Calculated properties

ordered Rb1.5K0.5S in No. 115
functional: SevenNet-l3i5+D3(BJ) (machine-learned potential)
formation energy per atom: -1.1 eV/atom

Cd2Hg2Zn3Te7 in No. 160
functional: SOGGA
formation energy per atom: -0.3 eV/atom

ordered Hf0.5Zr0.5B2 in No. 47
functional: optB88-vdW
remark: doubtful: it includes the strain energy of another functional's geometry
formation energy per atom: -1.0 eV/atom

Nb3Pb in No. 63
functional: HSE06
formation energy per atom: 0.0 eV/atom
experiment: Nb3Pb (Pm-3n): formation enthalpy = -41.6 kJ/mol (high-temperature direct synthesis calorimetry)